Computed values

formula, symmetry, case, experimental value, method, remark, result
Sr2ZnN2, I4/mmm, -1% biaxial strain in the (100) plane, "unstrained Sr2ZnN2 (I4/mmm): a = 3.857, c = 12.935 Å (diffraction)", PBEsol, -, c-axis length 12.59 Å; density 4.862 g/cm³; average nearest-neighbour interatomic distance 2.086 Å; d_min(Zn–first shell) 1.816 Å; longest Zn bond length in the first coordination shell 1.816 Å; strain perpendicular to the (100) plane 0.597 %
Pt2Pd3Ge2Si3, P3m1, -, -, LAK, -, N(E) within ~0.2 eV of EF 0.379 states/eV per atom
Zn4SSe3, Pm, -, -, r2SCAN, -, cell volume per atom 21.9 Å^3/atom
Mg3Hg5S7Se, P3m1, -, -, MACE-MPA-0 (machine-learned potential), -, E_f -0.61 eV atom⁻¹
orthorhombic PtSi, Pnma, -, volume 14.79 Å³/atom (diffraction), PET-MAD-S 1.6 (machine-learned potential), -, cell volume per atom 15.2 Å^3/atom
lanthanum manganese germanide LaMnGe3, P6_3/mmc, -, -, PBE, -, length of lattice vector a 6.224 Å; c-axis length 5.751 Å
Sb2SeTe2, -, two-dimensional crystal, -, PBEsol, -, calculated bandgap 0.79 eV
sodium ferrite, R-3m, uniaxial strain ∥ [0001]: +1.6%, "unstrained NaFeO2 (β, Pna21): ordered moment 4.2 μB (for Fe, 290 K)", r2SCAN, -, largest local magnetic moment (spin contribution) 3.853 μ_B
vanadium molybdenum carbide VMo2C3, P-6m2, lattice parameters set to TaMo2C3 values, -, PBEsol, -, magnetization M 0.00 Bohr magnetons per atom
WMoSe2Te2, P-6m2, "+1% (0001) biaxial strain, out-of-plane dimension fixed", -, r2SCAN+D3(BJ), -, average nearest-neighbour interatomic distance 2.635 Å; d_min(W–first shell) 2.708 Å; longest W bond length in the first coordination shell 2.708 Å
Zn2SnSiO6, R3, +3% biaxial strain in the (0001) plane, -, PBE, -, "hole eff. mass (directional harmonic avg.) 3.184 m_0; average in-plane normal stress (+ tensile, − compressive) 10.60 GPa"
MnP2F12, I-42d, -, -, r2SCAN, -, largest local magnetic moment (spin contribution) 4.670 μ_B
linzhiite (iron disilicide), -, -, volume 12.47 Å³/atom (diffraction), RPBE, -, cell volume per atom 12.8 Å^3/atom
tungsten molybdenum oxide WMoO6, Imma, uniaxial strain ∥ [001]: +3.6%, -, LDA, -, length of lattice vector a 7.412 Å; cell length b 7.413 Å; c-axis length 8.099 Å; density 5.609 g/cm³; average nearest-neighbour interatomic distance 1.805 Å; d_min(W–first shell) 1.740 Å
titanium nickel tin, F-43m, lattice parameters set to HfNiSn values, -, WC, -, calculated bandgap 0.42 eV
PtSSe, P1, -, -, LDA, doubtful: it includes the strain energy of another functional's geometry, E_f -0.47 eV atom⁻¹
GeSi2, P3m1, "-2.4% biaxial strain in the (11-20) plane, other dimensions held", -, PET-OMAD-S (machine-learned potential), -, minimum optical phonon frequency ω_min at the Γ point (imaginary modes negative) 61.77 cm-1
MgZnSSe, P3m1, -, -, PBE, -, density 3.562 g/cm³; average nearest-neighbour interatomic distance 2.418 Å; length of lattice vector a 4.053 Å; c-axis length 6.578 Å; mean Mg-site bond distance (CN = 4) 2.497 Å
LiPt4Au2Cd, Pmmm, -, -, PBE, -, cell volume per atom 16.4 Å^3/atom
magnesium cadmium chromium selenide MgCdCr4Se8, F-43m, treated as non-magnetic, -, PBEsol, -, cell volume per atom 19.8 Å^3/atom
L10 NiCu, P4/mmm, -, -, revPBE, -, (ρλ)_c 9.221 10⁻¹⁶ Ω m²
SnS2O6, Pa-3, -, -, r2SCAN, -, electron effective mass m* 0.38 m_0
Al2NP, P3m1, -, -, LDA, -, cell volume per atom 14.7 Å^3/atom
Fe2Mn, I4/mmm, -3% uniaxial strain along [110], -, MEAM (force field), -, cell volume per atom 12.0 Å^3/atom
hafnium vanadium nickel silicide HfVNiSi2, I-4m2, -, -, SevenNet-l3i5 (machine-learned potential), -, E_f -0.60 eV atom⁻¹
Ni-Fe compound NiFe9, P-6m2, -, -, PBEsol, -, calculated bandgap 0.00 eV
W2S3Se, -, "two-dimensional crystal, isotropic in-plane strain of +3%", -, PET-OMat-S (machine-learned potential), -, ΔE vs. the undeformed cell 25.36 meV per atom; avg. in-plane σ2D (tension > 0) 4.304 N/m
In2AsSb, R-3m, under biaxial strain of +2% in the (10-10) plane, -, PET-OMAD-S (machine-learned potential), -, "ΔE vs. the undeformed cell 3.807 meV per atom; average in-plane normal stress (+ tensile, − compressive) 1.221 GPa"
WSiC2, P3m1, under biaxial strain of -1% in the (0001) plane, -, PBEsol, -, length of lattice vector a 3.061 Å; c-axis length 11.15 Å; density 8.657 g/cm³; average nearest-neighbour interatomic distance 1.928 Å; d_min(W–first shell) 2.007 Å; longest W bond length in the first coordination shell 2.097 Å
barium strontium titanium oxide BaSr2Ti3O9, P-3m1, "+2% (0001) biaxial strain, out-of-plane dimension fixed", -, rigid-ion Morse (force field), -, "ΔE vs. the undeformed cell 12.16 meV per atom; average in-plane normal stress (+ tensile, − compressive) 7.529 GPa"
Ge3Si7, Imm2, under biaxial strain of +1.6% in the (001) plane, -, PET-MAD-S 1.6 (machine-learned potential), -, cell volume per atom 21.3 Å^3/atom
HgCuC2O6, R-3, -, -, PBE, -, cell volume per atom 11.2 Å^3/atom